Crystal & Space group & Case & Theory & Remark & Formation energy per atom [eV per atom] & experiment \\
\hline
Pt4S3Se5 & P3m1 & P3m1 order with 38% unlike pairs & LDA & doubtful: it includes the strain energy of another functional's geometry & -0.43 & - \\
Cu1 Gd2 O4 & P21/c & - & PBE+U & - & -3.01 & - \\
Al1 As4 Ga1 In2 & P-42m & - & PBE & - & -0.31 & - \\
C1 O6 Si2 & C2 & - & r²SCAN & doubtful: it includes the strain energy of another functional's geometry & -2.32 & - \\
Ge1 O6 Pb1 Zn2 & R3 & - & PBE & doubtful: it includes the strain energy of another functional's geometry & -1.24 & - \\
HfTaSi2 & Pmmn & - & PBE & - & -0.35 & - \\
AuCuSn2 & Pmma & - & r²SCAN & doubtful: it includes the strain energy of another functional's geometry & -0.05 & - \\
Mo1 Se3 Sn1 Te1 & P3m1 & - & rev-vdW-DF2 & - & -0.29 & - \\
Hf3TaFe8 & P3m1 & - & PET-OMat-S (machine-learned potential) & - & -0.28 & - \\
Lu2FeGa8 & P4/mmm & - & r²SCAN & - & -0.40 & - \\
C2 Si1 V1 & R3m & - & PBE & - & 0.05 & - \\
Ag2 Ga2 Se3 Te1 & P3m1 & - & PET-MAD-S 1.6 (machine-learned potential) & doubtful: it includes the strain energy of another functional's geometry & -0.09 & - \\
Ge3 Ni3 Pt1 Si1 & Pm & - & PBE & - & -0.38 & - \\
Co1 Fe1 Pt2 & F-43m & - & PET-OMat-S (machine-learned potential) & - & 0.03 & - \\
Bi2 Sb1 Te3 & P3m1 & - & PBE+D3(BJ) & - & -0.15 & - \\
MgSiAs2 & R-3m & - & PBEsol & - & -0.16 & - \\
In1 Li1 Lu4 S8 & F-43m & - & optB88-vdW & - & -1.98 & - \\
IrCo2 & P-3m1 & - & PBE & not the ground state; doubtful: it includes the strain energy of another functional's geometry & 0.09 & - \\
Y-CsSnI3 & - & - & PBEsol & - & -1.14 & - \\
L12 AlPt3 & - & - & PBEsol & - & -0.69 & AlPt3 (P4/mbm): formation enthalpy -280 kJ/mol (quoted from the de Boer 1988 and Pretorius 1991 compilations) \\
Pb5 S5 Se2 Sn2 & R3m & - & PBE & - & -0.51 & - \\
Al4 N5 Y1 & I4/m & - & PET-OMAD-S (machine-learned potential) & - & -1.28 & - \\
SiSn & Cm & - & PET-OMAD-S (machine-learned potential) & - & 0.14 & - \\
paraelectric hexagonal YMnO3 & - & - & PW91 & doubtful: it includes the strain energy of another functional's geometry & -2.73 & - \\